Zn₆S₂SeTe₃ in Cm, no. 8, neutral Se_Te center (site 2 of 3), 36-atom cell, from the pure elements | MACE-MPA-0 (machine-learned potential) | ΔE_f: -0.46 eV
Cu₃Au in I4/mmm, no. 139, (100) face, 7.4 Å film | DFT-PBEsol | vacuum work function: 4.76 eV
Al₂CuNi₂ in P3m1, no. 156 | vdW-DF2 | N(E) within ~0.2 eV of E_F: 0.492 states/eV per atom
Sn₂Pb₇ in P3̄1m, no. 162 | PET-MAD-S 1.6 (machine-learned potential) | ΔH_f: 0.06 eV atom⁻¹
ZnMg₂CdTe₄ in Pmm2, no. 25 | DFT (LDA) (remark: doubtful: it includes the strain energy of another functional's geometry) | ΔE_mix vs. Pmm2 CdZn₃Te₄ and Pmm2 CdMg₃Te₄: 9.140 meV atom⁻¹
Bi₆AgPt in R3̄, no. 148, neutral Pt_Ag center, 32-atom cell | DFT-PBEsol (remark: doubtful) | N(E) within ~0.4 eV of E_F: 0.481 states/eV per atom
AlAgSTe in Cc, no. 9 | PET-OMat-S (machine-learned potential) | modulus of rigidity (Hill average): 18.72 GPa | VRH Young's modulus: 49.88 GPa | ν_H: 0.332 | isotropic aggregate V_P: 3.988 km/s | transverse acoustic velocity v_T in polycrystalline form: 2.000 km/s | Debye temperature from elastic constants: 225.1 K
Ni₄Sc₃Y in R3̄m, no. 166, (101̄0) face, 6.4 Å film | hybrid DFT (HSE06) (remark: doubtful: it includes the strain energy of another functional's geometry) | γ_surf: 1.52 J m-2
NaICl₂ in P6₃/mmc, no. 194, (101̄0) face, 7.6 Å film | hybrid DFT (HSE06) | electron affinity: 4.15 eV
InCuY in P6̄2m, no. 189 | DFT (r2SCAN) | unit-cell edge length a: 7.431 Å | lattice constant c: 3.946 Å | volumetric mass density: 7.055 g/cm³ | mean distance to the closest neighbouring atom: 2.836 Å | mean In–neighbor distance (12 nearest neighbors): 3.104 Å
Ni₅Co₄ in I4/mmm, no. 139, (100) face, 7.4 Å film | DFT-PBEsol | N(E) within ~0.2 eV of E_F: 1.256 states/eV per atom | DOS spin polarization near E_F: -73.83 % | maximum site-projected spin moment: 1.911 μB
Pt₂HfS₃Se₃ in Cm, no. 8, 2D slab, 3 layers | HSE03 (remark: doubtful) | electron affinity: 5.12 eV
GaCo₂Ir in F4̄3m, no. 216, Mn_Co center (next to 4 Co and 4 Ir), 12.5% Mn | DFT-PBEsol | unit-cell edge length a: 5.821 Å | average distance from the impurity site to the 8 nearest atoms: 2.537 Å | lattice volume change on a per-atom basis: 0.707 %
Sn₄Au₂Pd in C2/m, no. 12, (010) face, 6.3 Å film | r²SCAN+SOC | vacuum work function: 4.45 eV
strontium dialuminate (SrAl₄O₇) in C2/c, no. 15, P_O center (site 4 of 4), 1 in 14 | DFT (r2SCAN) | net spin magnetization integrated over the cell: 1 μB | maximum site-projected spin moment: 0.398 μB
Mg2BrI3 in Pm, neutral I vacancy (site 1 of 3), 24-atom cell, from the pure elements | r²SCAN+D3(BJ) | ΔE_f: 3.82 eV
Ga₃Al₃Mn₂ in C222, no. 21 | BLYP (remark: doubtful: it includes the strain energy of another functional's geometry) | ΔH_f: -0.02 eV atom⁻¹
Al₄CuNi₂Ir in Pmm2, no. 25, Au_Ni center (site 2 of 4), 12.5% Au | DFT (r2SCAN) | unit-cell edge length a: 2.951 Å | unit-cell parameter b: 5.848 Å | lattice constant c: 11.80 Å | average distance from the impurity site to the 8 nearest atoms: 2.598 Å | lattice volume change on a per-atom basis: 2.115 %
SnMnCs₂Te₄ in Fddd, no. 70, (001) face, 19.0 Å film | DFT-PBEsol | magnetic moment: 0.62 μ_B/atom
CoLaN₃ in C2/m, no. 12, (010) face, 6.0 Å film | BLYP | vacuum work function: 2.30 eV
niobium monosulfide (NbS) in P3̄m1, no. 164, Li_Nb center, 1 in 18 | vdW-DF-C09 | N(E) within ~0.4 eV of E_F: 0.569 states/eV per atom
TiZr₅C₆ in C2/m, no. 12, (100) face, 6.9 Å film | DFT (r2SCAN) | γ_surf: 1.64 J m-2
FeCo7 in P-6m2, Al substituting for Co (site 3 of 4), 3.57% Al | DFT (r2SCAN) | unit-cell edge length a: 2.485 Å | lattice constant c: 16.38 Å | average distance from the impurity site to the 12 nearest atoms: 2.504 Å | lattice volume change on a per-atom basis: 1.245 %
B19 PtV in Pmma, no. 51, (001) face, 14.2 Å film | MEAM (force field) | γ_surf: 2.36 J m-2
Zn₃Pt in Pm3̄m, no. 221, neutral Zn_Pt center, 32-atom cell, Pt-rich | DFT (r2SCAN) (remark: doubtful) | ΔE_f: 2.26 eV
MoTaZr₂C₄ in P2/m, no. 10 | DFT (LDA) | N(E) within ~0.4 eV of E_F: 0.336 states/eV per atom
In₂Al₃P₂Sb₃ in Imm2, no. 44 | DFT (r2SCAN) | mean Al–neighbor distance (4 nearest neighbors): 2.570 Å
TeO3 in R-3c | SCAN | calculated largest E_g near the Fermi energy: 1.812 eV | calculated highest occupied to lowest unoccupied eigenvalue gap: 1.812 eV; vs measured: band gap = 3.1 eV (reanalysis of a published diffuse reflectance spectrum)
Mn2CoSb in F-43m, (110) surface, 4.2 Å film | SCAN+rVV10 | magnetic moment: 2.38 μ_B/atom
Ge₉Si₅ in Imm2, no. 44, Al_Ge center (site 1 of 9), 1 in 18 | hybrid DFT (HSE06) (remark: doubtful: it includes the strain energy of another functional's geometry) | energy of substitution: 0.73 eV
TaTiC₂ in P4/mmm, no. 123 | rev-vdW-DF2 (remark: doubtful) | N(E) within ~0.4 eV of E_F: 0.270 states/eV per atom
Cd₂MgSTe₂ in Cm, no. 8, vanadium atom occupying a cadmium lattice site (site 3 of 4), 1 in 12 | HSE06+SOC | calculated largest E_g near the Fermi energy: 1.222 eV | calculated highest occupied to lowest unoccupied eigenvalue gap: 1.222 eV | net spin magnetization integrated over the cell: 3.001 μB | maximum site-projected spin moment: 2.629 μB | maximum absolute local orbital moment: 0.015 μB